{"compound": "Bi2SrO4", "space_group": "C2/m, no. 12", "system": "(100)-plane biaxial strain: +1.5%, cell clamped out of plane", "method": "r2SCAN+D3(BJ)", "calculated minimum direct band gap [eV]": 3.213}
{"compound": "Sc3AsS2Se4", "space_group": "Cm, no. 8", "system": "+2.25% [010] uniaxial strain", "method": "LDA", "E(ε) − E(0) [meV/atom]": 3.606, "uniaxial stress (tension positive) [GPa]": 2.381}
{"compound": "wurtzite CdTe", "space_group": "P63mc", "system": "-0.75% biaxial strain in the (11-20) plane", "method": "r²SCAN", "cell parameter a [angstrom]": 4.615, "c [angstrom]": 7.540, "ρ [g/cm3]": 5.688, "mean nearest-neighbour distance [angstrom]": 2.830, "minimum first-shell coordination distance d_min of Cd [angstrom]": 2.830, "maximum first-shell bond length around cadmium [angstrom]": 2.836, "observed": "unstrained CdTe (hexagonal, P63mc): a = 4.57, c = 7.47 Å; unstrained CdTe (wurtzite, P63mc): density = 5.9 g/cm³ (300 K)"}
{"compound": "WHfS2Te2", "space_group": "P-6m2, no. 187", "method": "r2SCAN+rVV10", "formation enthalpy [eV atom⁻¹]": -0.87}
{"compound": "SnSi6C", "space_group": "P3m1, no. 156", "system": "pressurized to 5 GPa", "method": "r²SCAN", "remark": "without LO-TO splitting", "highest Γ-point phonon frequency [cm-1]": 619}
{"compound": "VRh", "space_group": "Cmmm", "method": "HSE", "calculated band gap [eV]": 0.00}
{"compound": "In6N3PAs2", "space_group": "P31m, no. 157", "system": "pressurized to 6 GPa", "method": "r²SCAN", "remark": "without LO-TO splitting", "highest Γ-point phonon frequency [cm-1]": 530}
{"compound": "Cd5SSe3Te", "space_group": "R3m, no. 160", "system": "pressurized to 4 GPa", "method": "HSE", "lowest optical phonon frequency at Γ (imaginary shown as negative) [cm-1]": 18.90}
{"compound": "Al2PSb", "space_group": "P3m1", "system": "+2% biaxial strain in the (0001) plane", "method": "r²SCAN", "E(ε) − E(0) [meV/atom]": 9.181, "mean biaxial stress (tension positive) [GPa]": 2.881}
{"compound": "ZnCu2GeS3Te", "space_group": "Cm, no. 8", "system": "under +4.5% shear between [001] and [010]", "method": "HSE", "mean nearest-neighbour distance [angstrom]": 2.326, "minimum first-shell coordination distance d_min of Cu [angstrom]": 2.314, "maximum first-shell bond length around copper [angstrom]": 2.591}
{"compound": "Sr2SbCl", "space_group": "R-3m", "method": "BEEF-vdW", "cell volume per atom [A^3/atom]": 36.4}
{"compound": "PbGe2S2Se", "space_group": "Cmc2_1, no. 36", "system": "with the lattice vectors of PbSn2S2Se", "method": "GGA-PBEsol", "lowest optical phonon frequency at Γ (imaginary shown as negative) [cm-1]": 35.24}
{"compound": "Fr2Se3", "space_group": "Cmc2_1, no. 36", "method": "PET-MAD-S 1.6+D3(BJ) (machine-learned potential)", "cell volume per atom [A^3/atom]": 39.2}
{"compound": "WTi2C2Si", "space_group": "P3m1, no. 156", "method": "r²SCAN", "cell volume per atom [A^3/atom]": 11.9}
{"compound": "AlNbTi6C4", "space_group": "P-6m2, no. 187", "method": "PET-MAD-S 1.6 (machine-learned potential)", "cell volume per atom [A^3/atom]": 12.9}
{"compound": "TlAgNa2Br2Cl4", "space_group": "P1, no. 1", "method": "LDA", "electron effective mass m* [mₑ]": 0.48}
{"compound": "TiTaMo2", "space_group": "F-43m", "method": "GGA-PBEsol", "c44 [GPa]": 58.31, "polycrystalline Poisson's ratio ν (Hill average)": 0.359, "isotropic aggregate VP [km s⁻¹]": 5.284, "transverse wave speed cT in a polycrystalline solid [km s⁻¹]": 2.478, "Debye temperature ΘD from the average sound velocity [K]": 330.7}
{"compound": "Zr2AgSi", "space_group": "P4/mmm", "system": "on the lattice of Zr2AgAl", "method": "r2SCAN+rVV10", "density of states N(E) averaged over approximately EF ± 0.2 eV [states/eV per atom]": 0.764, "mean Fermi speed [10⁵ m/s]": 3.762}
{"compound": "PdTeO3", "space_group": "P2_1/m, no. 11", "system": "(001) biaxial strain, ε = -1%", "method": "r2SCAN+rVV10", "E(ε) − E(0) [meV/atom]": 0.504, "mean biaxial stress (tension positive) [GPa]": -0.534}
{"compound": "TiZrHfS6", "space_group": "P3m1, no. 156", "method": "LDA", "calculated minimum direct band gap [eV]": 0.288}
{"compound": "Ta3Ru4Cu", "space_group": "Pmmm", "system": "+4.5% uniaxial strain along [001], other dimensions held", "method": "HSE", "calculated band gap [eV]": 0.00}
{"compound": "Al2CuAgTe4", "space_group": "I-4, no. 82", "system": "(100) biaxial strain, ε = +2%", "method": "GGA-PBEsol", "remark": "doubtful", "low-frequency dielectric constant": 11.6}
{"compound": "ScZn2", "space_group": "Cmmm", "method": "BEEF-vdW", "density of states N(E) averaged over approximately EF ± 0.4 eV [states/eV per atom]": 0.739, "structural energy difference relative to the P6/mmm form [meV/atom]": 0.05}
{"compound": "CuAu7", "space_group": "Fmmm, no. 69", "method": "SCAN+rVV10", "density of states N(E) averaged over approximately EF ± 0.2 eV [states/eV per atom]": 0.272}
{"compound": "ZrVS3Te", "space_group": "P3m1", "method": "r2SCAN+rVV10+SOC", "magnetic moment [μB/atom]": 0.19}
{"compound": "Ti2S2SeTe", "space_group": "P3m1, no. 156", "method": "r²SCAN", "remark": "doubtful: it includes the strain energy of another functional's geometry", "formation enthalpy [eV atom⁻¹]": -1.30}
{"compound": "LiIn4I5", "space_group": "R-3m, no. 166", "method": "BEEF-vdW", "calculated band gap [eV]": 1.43}
{"compound": "lead metatantalate", "space_group": "P4/mmm, no. 123", "system": "+2.25% [001] uniaxial strain", "method": "SevenNet-l3i5+D3(BJ) (machine-learned potential)", "cell volume per atom [A^3/atom]": 14.2}
{"compound": "cubic antiperovskite SnCa3O", "system": "(110) biaxial strain, ε = +2.25%", "method": "HSE", "cell volume per atom [A^3/atom]": 23.4, "observed": "unstrained SnCa3O (Pm-3m): volume = 22.59 Å³/atom (diffraction)"}
{"compound": "Co3Si", "space_group": "Pm-3m", "method": "TPSS", "density of states N(E) averaged over approximately EF ± 0.2 eV [states/eV per atom]": 1.368, "mean Fermi speed [10⁵ m/s]": 1.686, "degree of spin polarisation around EF [%]": -70.10, "maximum spin magnetic moment on a single atom [μ_B]": 1.062}
{"compound": "TlScSe2", "space_group": "P6_3/mmc, no. 194", "method": "PET-OMAD-S (machine-learned potential)", "B0 [GPa]": 47}
{"compound": "palladium(II) selenide", "space_group": "P4_2/mmc, no. 131", "system": "pressurized to 1.5 GPa", "method": "vdW-DF3-opt1", "density of states N(E) averaged over approximately EF ± 0.2 eV [states/eV per atom]": 0.331, "mean Fermi speed [10⁵ m/s]": 2.610}